* La3AlTe6 [Cmc21]: r2SCAN+rVV10 computed band gap 1.48 eV
* Y5Ga3 [P63/mcm]: r2SCAN formation energy per atom -0.58 eV/atom
* beta-ZrNI: r2SCAN+rVV10 D_calc 6.10 g cm⁻³, energy above the lowest-energy combination of other phases 13 meV/atom, cohesive energy 5.73 eV/atom; vs experimental value: ZrNI (FeOCl type, Pmmn): density = 5.31 g/cm³ (X-ray density, X-ray powder diffraction)
* BaHfF₆ [Cmme, No. 67]: r2SCAN bulk elastic modulus 68 GPa
* VRu₁₅B₂₄ [P3m1, No. 156]: r2SCAN formation energy per atom -0.36 eV/atom
* EuPd₂Al [Pnma, No. 62]: r2SCAN bulk elastic modulus 86 GPa
* Y2ZrN3 [I4/mmm], (001) surface: RPBE (remark: on (001), N next to Y, H to N and Y) RPBE activation energy for NH₃ dissociation from the gas phase 0.26 eV, activation barrier E_a for NH₃(ads) dissociation calculated with the RPBE functional 0.73 eV, NH₃ dissociation TS energy (RPBE) 0.263 eV
* 1T-PtS2 [P-3m1]: rev-vdW-DF2 magnetic moment per atom 0.00 μB per atom
* ZnGeTeO₆ [P-31c, No. 163]: HSE06 formation energy per atom -1.20 eV/atom
* Mg₃₂Rh₃₁AgSi₃₂ [Cm, No. 8]: r2SCAN magnetic moment per atom 0.00 μB per atom
* Hf₂ZrAs [P4₂/n, No. 86]: r2SCAN computed band gap 0.00 eV
* scheelite SrWO₄ [I4₁/a, No. 88], carriers: holes: HSE06 smallest principal hole effective mass (HSE06) 2.80 mₑ, HSE06 hole effective mass along the heaviest direction 10.12 mₑ, assured hole density-of-states effective mass (HSE06) 3.12 mₑ, hole Fermi surface complexity factor (HSE06) 1.0, assured hole Fermi surface complexity factor (HSE06) 1.0, smallest HSE06-calculated vertical energy distance from the hole band to the next band near the VB edge 0.03 eV
* 1T-HfS2 [P-3m1]: HSE06 computed min. direct gap 2.81 eV
* Bi₃SbTe₆ [Cm, No. 8]: r2SCAN+D4 barrier height for layer gliding 2.24 meV/Å^2, interlayer sliding barrier (at the harder gap if there are two) 2.24 meV/Å^2
* CdSb-type ZnAs: r2SCAN+rVV10 (remark: with most of the surface rearranged) Wulff shape elongation 1.06, flatness of the crystal's equilibrium form 1.06, percentage area of the main crystallographic form in the equilibrium habit 57 %, mean surface energy of the equilibrium morphology 0.72 J m⁻², E_f of a 5 nm nanoparticle -0.080 eV/atom, Wulff crystal sphericity 0.93
* Mg₂NbN₃ [C2/c, No. 15]: HSE06 computed band gap 2.38 eV
* cristobalite-like BPO₄: r2SCAN bulk elastic modulus 64 GPa; vs experimental value: bulk modulus = 56 GPa (powder, high-pressure X-ray diffraction)
* ScPt₂In₂ [P-3m1, No. 164]: r2SCAN bulk elastic modulus 127 GPa
* CdGaSbTe [Pmn2₁, No. 31]: HSE06 computed min. direct gap 1.05 eV, computed band-gap energy (incl. SOC) 0.82 eV
* Ti₂TaO₆ [P-31m, No. 162]: r2SCAN maximum atomic magnetic moment μ_max 0.33 μ_B, volume magnetization μ_0M 0.12 T, energy of the lowest non-ferromagnetic order relative to the ferromagnetic state 2 meV per magnetic atom
* Pd4H [Pm-3m]: r2SCAN (remark: the magnetic order is undecided) maximum atomic magnetic moment μ_max 0.33 μ_B, volume magnetization μ_0M 0.16 T, unsigned degree of spin polarisation at E_F 54 %, energy of the lowest non-ferromagnetic order relative to the ferromagnetic state 2 meV per magnetic atom
* Sr₆Mn₃FeO₁₄ [Amm2, No. 38]: r2SCAN rigidity modulus 88 GPa, Young modulus 220 GPa
* Y7ScV8O32 [I-4]: r2SCANh D_calc 4.76 g cm⁻³, energy above the lowest-energy combination of other phases 30 meV/atom
* TeSO₄ [Cc, No. 9], P_S defect: r2SCAN, against HSE06's band edges min(E_T − E_V, E_C − E_T) for the deepest defect level 2.07 eV, dopant acceptor level above the VBM 2.07 eV